Calculated properties

Nb2W6Mo3 (C2/m) / PET-OMAD-S (machine-learned potential) / ΔE_f: -0.02 eV atom⁻¹
titanite-type CaAlSiO4F / SevenNet-l3i5 (machine-learned potential) / ΔE_f: -3.15 eV atom⁻¹ [lab value: formation enthalpy = -2733 kJ/mol, or -3.541 eV/atom (298.15 K, thermodynamic retrieval using the calorimetric entropy)]
TiNbMoS6, sheet / DFT (PBEsol) / ΔE_f: -1.05 eV atom⁻¹
Li2ZrCoCu2Al3 (Amm2) / HSE06 hybrid DFT / ΔE_f: -0.19 eV atom⁻¹